Crystal; Symmetry; System; Theory; Volume [Å³/atom]; measured
intermetallic TiGa2Al3; P-4m2; -; SevenNet-0 (machine-learned potential); 16.9; -
barium niobium oxide BaNb2O6; C2/m; -2.4% uniaxial strain along [001]; SevenNet-l3i5 (machine-learned potential); 16.1; unstrained BaNb2O6 (P21/c): volume 13.86 Å³/atom (diffraction)
BaLaF5; C2/c; -; r2SCAN+SOC; 16.5; -
Co6Zn3Si2Ge; Cmmm; -; MACE-MPA-0 (machine-learned potential); 11.4; -
trigonal Se; P3121; -; PET-MAD-S 1.6+D3(BJ) (machine-learned potential); 27.5; volume 27.26 Å³/atom (diffraction)
titanium gallium carbide Ti3GaC; Cmcm; -0.8% uniaxial strain along [001]; r2SCAN+SOC; 14.0; -
tetragonal AgGaS2; -; -3% biaxial strain in the (001) plane; optB88-vdW; 22.2; unstrained AgGaS2 (I-42d): volume 21.15 Å³/atom (diffraction)
intermetallic NiAgIn; F-43m; -; WC; 17.9; -
BiSeBr; P63mc; -; rVV10; 32.2; -
TaNbP2O10; Amm2; -; r2SCAN+D3(BJ); 13.4; -
zirconium aluminum silicide ZrAl2Si; I4/mmm; -; HISS+SOC; 16.5; -
strontium scandium oxide Sr3Sc4O9; R-3m; -; SevenNet-0 (machine-learned potential); 14.2; -
Ca3AlAsO3; P63/mmc; -; DFT (LDA); 18.7; -
PbO2; I41/amd; -1.5% biaxial strain in the (100) plane; DFT-r2SCAN; 15.7; unstrained PbO2 (P42/mnm): volume 13.87 Å³/atom (diffraction)
Hg4SeS2Te; Pm; -; DFT-r2SCAN; 29.2; -
Hf3ZrTi2Au3Cu3; Cmm2; -1.2% uniaxial strain along [001]; CHGNet 0.3.0 (machine-learned potential); 17.8; -